Hf2MoPt (P4/mmm, tetragonal)
functional: DFT (LDA)
calculated bandgap: 0.00 eV

Hg3ZnSe3Te (Pm, monoclinic)
functional: hybrid DFT (HSE06)
calculated bandgap: 0.33 eV

Rb2Sb2TeSe3 (P1)
functional: hybrid DFT (HSE06)
calculated bandgap: 1.97 eV

NbMo2S3Se3 (P3m1, trigonal), +1% uniaxial strain along [1-100], other dimensions held
functional: HSE06+D3(BJ)
calculated bandgap: 0.00 eV

Pt3CuNi4 (Pmm2, orthorhombic)
functional: hybrid DFT (HSE06)
calculated bandgap: 0.00 eV

γ-PbGe4O9
functional: evGW@r²SCAN
calculated bandgap: 6.05 eV

MgCdSe2 (P-4m2)
functional: DD-RSH-CAM
calculated bandgap: 3.05 eV

NbO (Pm-3m), +6.75% shear strain between [001] and [110]
functional: hybrid DFT (HSE06)
calculated bandgap: 0.00 eV
measured: unstrained NbO (NaCl type, Pm-3m): band gap 0 eV (a metal, no gap)

Cr2Ir2CoNi (Pm, monoclinic)
functional: DFT-PBEsol
calculated bandgap: 0.00 eV

PtTe (P6_3/mmc, hexagonal), on the lattice of MgTe
functional: DFT (LDA)
calculated bandgap: 0.00 eV
measured: unstrained PtTe (orthorhombic): band gap 0 eV (a metal, no gap)

alpha-TeO2 (P41212), +1% biaxial strain in the (001) plane
functional: hybrid DFT (HSE06)
calculated bandgap: 4.09 eV
measured: TeO2 (P41212): optical gap 3.69 eV (from a Tauc plot for an indirect gap, at room temperature, by diffuse reflectance, on a powder)

C4Cl6 (R-3m, rhombohedral), at 4.5 GPa
functional: rVV10
calculated bandgap: 2.99 eV

GaB4P5 (R3m, rhombohedral), -1% biaxial strain in the (0001) plane
functional: DFT-PBEsol
calculated bandgap: 0.00 eV

C13H17F2N5O2Pt (P-1, triclinic)
functional: r²SCAN+D3(BJ)
calculated bandgap: 1.59 eV

Nb2VNi (Ama2), +1.6% uniaxial strain along [010]
functional: HSEsol+SOC
calculated bandgap: 0.00 eV

Ta4TiC5 (R-3m, rhombohedral)
functional: vdW-DF3-opt1
calculated bandgap: 0.00 eV

TiRuRhB (F-43m, cubic)
functional: HSE03
calculated bandgap: 0.00 eV

InGaAl4Sb4P2 (Cm, monoclinic)
functional: revM11
calculated bandgap: 5.54 eV

Fe2NiB3 (R32)
functional: PBEsol+SOC
calculated bandgap: 0.00 eV

La4SbS7 (P-4m2, tetragonal)
functional: hybrid DFT (HSE06)
calculated bandgap: 0.00 eV

ScMn2P2 (I4/mmm)
functional: DFT (r2SCAN)
remark: doubtful: it relaxed to a cell whose proportions differ from the given one's by over 8%
calculated bandgap: 0.00 eV

Co3Pt (I4/mmm, tetragonal), -1.5% uniaxial strain along [001]
functional: AM05
calculated bandgap: 0.00 eV

NiPtO4 (P-3m1, trigonal), -2% uniaxial strain along [0001]
functional: SCAN0
calculated bandgap: 2.18 eV

In3PAs2 (I-4m2, tetragonal)
functional: LMBJ
calculated bandgap: 0.83 eV
measured: In3PAs2 (alloy, F-43m): band gap 0.7 eV (0 K, transmission edge and photoluminescence)

CrB-type MnB, +3% biaxial strain in the (001) plane, other dimensions held
functional: DFT (r2SCAN)
calculated bandgap: 0.00 eV
measured: unstrained MnB (Pnma): band gap 0 eV (a metal, no gap)

MgPbP2 (I-42d, tetragonal)
functional: hybrid DFT (HSE06)
calculated bandgap: 1.15 eV

Na2La2SbCl5 (I4/mmm, tetragonal), at 1 GPa
functional: HSE06+D3(BJ)
calculated bandgap: 0.33 eV

WAg3 (Pm-3m)
functional: DFT (r2SCAN)
calculated bandgap: 0.00 eV

MnRuZnGa (F-43m), spins up-up-down-down
functional: DFT (LDA)
calculated bandgap: 0.00 eV

Cu7Ag (Fm-3m, cubic), on the lattice of Pd7Ag
functional: hybrid DFT (HSE06)
calculated bandgap: 0.00 eV

RbAu2As (Cmcm, orthorhombic), on the lattice of CsAu2As
functional: M06-HF
calculated bandgap: 5.64 eV

Rh2In2Sn (P-3m1)
functional: hybrid DFT (HSE06)
calculated bandgap: 0.00 eV